Benchmark for lead chlorapatite (Pb5(PO4)3Cl)

Static dielectric constant
- measured: 47.5
- measured: 39 (pyromorphite)
- calculated, revPBE+D3: 46.7
- calculated, DFT-LDA: 41.3

Lattice constant a
- measured: 9.998 Å (diffraction)
- measured: 9.97 Å (pyromorphite)
- calculated, DFT (PBE): 10.21 Å
- calculated, DFT-LDA: 9.838 Å
- calculated, r2SCAN meta-GGA: 10.04 Å
- calculated, r2SCANh: 10.03 Å
- calculated, DFT (PBEsol): 9.99 Å
- calculated, BLYP: 10.39 Å
- calculated, HSE06 hybrid DFT: 10.12 Å
- calculated, r2SCAN+D4: 10.03 Å
- calculated, RPBE: 10.43 Å
- calculated, r2SCAN+rVV10: 9.957 Å
- calculated, revPBE: 10.38 Å
- calculated, r2SCAN+D3: 9.975 Å
- calculated, HSEsol: 9.962 Å
- calculated, PBE0: 10.11 Å

Density
- measured: 6.7 g/cm³ (pyromorphite)
- measured: 7.15 g/cm³ (apatite, calculated from unit cell)
- calculated, r2SCAN meta-GGA: 7.06 g/cm³